formula, space group, system, method, result, experimental value
NaCl-type zinc telluride, -, -, PW91, volume per atom 24 Å³ per atom, ZnTe (F-43m): volume = 28.22 Å³/atom (diffraction)
Mg6SeTe7Zn2, #44, -, SevenNet-0 (machine-learned potential), volume per atom 26 Å³ per atom, -
Al3GaIn2N6, #8, -, SevenNet-0 (machine-learned potential), B0 170 GPa, -
TaVO5, Pnma, "-3.6% biaxial strain in the (001) plane, other dimensions held", PET-OMat-S+D3(BJ) (machine-learned potential), total energy per atom referenced to zero strain 33.11 meV atom⁻¹; average of the two in-plane principal stresses (tension taken as positive) -8.705 GPa, -